{"compound": "2H-SnS2", "system": "+3% shear strain between [11-20] and [1-100]", "experiment": "unstrained SnS2 (hexagonal, P-3m1): band gap 2.3 eV", "method": "PBE0", "calculated VBM–CBM gap [eV]": 2.54}
{"compound": "Nb3 S6 Se2 Sn1", "system": "sheet, +3% biaxial strain in its plane", "method": "PBE", "work function φ [eV]": 5.48}
{"compound": "trigonal N3 Sc2 Y1", "space_group": "#164", "method": "PBEsol", "V/N [Å³ per atom]": 12.2}
{"compound": "tetragonal Ag1 Na1 S1", "space_group": "#139", "method": "HSE06@PBE", "calculated VBM–CBM gap [eV]": 2.86}
{"compound": "GeSi2O6", "space_group": "C2", "system": "-1% biaxial strain in the (001) plane", "method": "HSE06", "calculated direct gap E_g,dir [eV]": 6.998}
{"compound": "NbMo3", "space_group": "Pm-3m", "method": "PBE", "remark": "doubtful: the cell is unstable against strain in DFT", "c11 [GPa]": -24.62, "c12 [GPa]": 338.8, "c44 [GPa]": -140.4}
{"compound": "orthorhombic Al4 As1 P2 Sb1", "space_group": "#25", "system": "-3% biaxial strain in the (010) plane", "method": "r2SCAN", "remark": "without LO-TO splitting", "highest phonon wavenumber at q = 0 (without LO–TO splitting) [cm^-1]": 436}
{"compound": "In8TeSeS6", "space_group": "Cm", "system": "-1.5% biaxial strain in the (010) plane, other dimensions held", "method": "PBE", "remark": "doubtful: the result may have an error that comes from the set-up or the analysis", "electron band mass [mₑ]": 0.34}
{"compound": "orthorhombic N2 Nb1 Ta1", "space_group": "#44", "method": "LDA", "remark": "doubtful", "orientationally averaged electronic relative permittivity ε_r,∞": 22.98, "directionally averaged long-wavelength refractive index": 4.794}
{"compound": "trigonal C1 Ga2 S1", "space_group": "#156", "method": "rSCAN", "electron band mass [mₑ]": 0.39}
{"compound": "orthorhombic Cu1 O3 Pb1 Sr1", "space_group": "#44", "method": "MACE-MPA-0 (machine-learned potential)", "V/N [Å³ per atom]": 15.3}
{"compound": "cubic Ba1 P1 Pt1", "space_group": "#198", "system": "-1.5% uniaxial strain along [111]", "method": "PBEsol", "electronic density of states near the Fermi level (within about 0.4 eV) [states/eV per atom]": 0.403, "E_strain [meV atom⁻¹]": 1.810, "uniaxial tensile stress (negative in compression) [GPa]": -1.577}
{"compound": "Mo3 S5 Te1", "system": "sheet", "method": "BLYP", "calculated direct gap E_g,dir [eV]": 0.620}
{"compound": "rhombohedral C1 W1", "space_group": "#160", "experiment": "C1 W1 (P-6m2): volume 10.38 Å³/atom (diffraction)", "method": "LDA", "V/N [Å³ per atom]": 10.1}
{"compound": "monoclinic Ag2 In2 Sn1", "space_group": "#8", "system": "+2% biaxial strain in the (100) plane", "method": "LDA (VWN)", "calculated VBM–CBM gap [eV]": 0.00}
{"compound": "orthorhombic Pb1 S1", "space_group": "#63", "experiment": "Pb1 S1 (halite, Fm-3m): hole mass 0.1 m_e (density-of-states)", "method": "rev-vdW-DF2", "orientationally averaged effective hole mass (harmonic average) [mₑ]": 0.205}
{"compound": "Cs2In2Fe2O7", "space_group": "P-31m", "method": "PBE+U", "E_form [eV per atom]": -1.71}
{"compound": "cubic Ca2 F6 K1 Rb1", "space_group": "#225", "system": "+2% uniaxial strain along [001]", "method": "r2SCAN", "remark": "doubtful", "orientationally averaged effective hole mass (harmonic average) [mₑ]": 3.767}
{"compound": "hexagonal Ga2 S1 Se1", "space_group": "#186", "system": "-2% uniaxial strain along [1-100]", "method": "PBE+D3(BJ)", "V/N [Å³ per atom]": 22.7}
{"compound": "monoclinic Al2 B6 Mn1", "space_group": "#12", "method": "PBEsol", "magnetization M [Bohr magnetons per atom]": 0.20}
{"compound": "tetragonal C1 Ga2 Ni2 Y1", "space_group": "#139", "method": "PET-OMat-S (machine-learned potential)", "G_VRH [GPa]": 35.61, "polycrystalline Young's modulus (Hill) [GPa]": 97.29, "c11 [GPa]": 142.5, "c12 [GPa]": 125.8, "c13 [GPa]": 81.14, "c33 [GPa]": 231.2}
{"compound": "CdZnO2", "space_group": "R3m", "method": "r2SCAN", "V/N [Å³ per atom]": 13.9}
{"compound": "Na2TaNbO6", "space_group": "R3", "method": "MACE-MPA-0 (machine-learned potential)", "lowest zone-center optical phonon frequency (negative if imaginary) [cm^-1]": 131.7}
{"compound": "tetragonal Al12 Hf3 Sc1", "space_group": "#99", "system": "-3% uniaxial strain along [001], other dimensions held", "method": "PBE", "electronic density of states near the Fermi level (within about 0.4 eV) [states/eV per atom]": 0.301, "E_strain [meV atom⁻¹]": 9.848, "uniaxial tensile stress (negative in compression) [GPa]": -6.370}
{"compound": "monoclinic Al1 Ga3 O6", "space_group": "#8", "system": "-0.8% biaxial strain in the (001) plane", "experiment": "Al0.5Ga1.5O3 (alloy, monoclinic beta, C2/m): band gap 5.15 eV (film, XPS energy loss onset)", "method": "HSE06@PBE", "calculated VBM–CBM gap [eV]": 4.61}
{"compound": "Zn3HgSe4", "space_group": "Pm", "method": "PBEsol", "electron band mass [mₑ]": 0.05}
{"compound": "orthorhombic Ge1 Mg1 Sb2", "space_group": "#33", "system": "+1% biaxial strain in the (001) plane, other dimensions held", "method": "PBEsol", "mean nearest-neighbour distance [Å]": 2.692, "shortest Ge nearest-neighbour distance [Å]": 2.645, "maximum distance from Ge to its first-shell neighbors [Å]": 2.671}
{"compound": "Ag2IBr", "space_group": "Imma", "method": "PET-OMAD-S (machine-learned potential)", "energy relative to the P4/nmm ordering [meV atom⁻¹]": -1.582}
{"compound": "monoclinic Ge4 Se1 Sn1 Te4", "space_group": "#8", "system": "-3% biaxial strain in the (100) plane, other dimensions held", "method": "r²SCAN+rVV10", "mean in-plane stress (negative in compression) [GPa]": -3.164}
{"compound": "trigonal Ge1 O8 Pb1 Si2", "space_group": "#156", "method": "PET-OMat-S (machine-learned potential)", "remark": "without LO-TO splitting", "highest phonon wavenumber at q = 0 (without LO–TO splitting) [cm^-1]": 1166}
{"compound": "corundum V2O3", "system": "+1.5% biaxial strain in the (0001) plane", "method": "LDA", "remark": "doubtful", "electronic density of states near the Fermi level (within about 0.2 eV) [states/eV per atom]": 0.460, "spin polarization near the Fermi level [%]": 27.04}
{"compound": "wurtzite InN", "space_group": "#186", "system": "-2.25% biaxial strain in the (10-10) plane", "experiment": "unstrained InN (P63mc): volume 15.39 Å³/atom (diffraction)", "method": "WC", "V/N [Å³ per atom]": 15.1}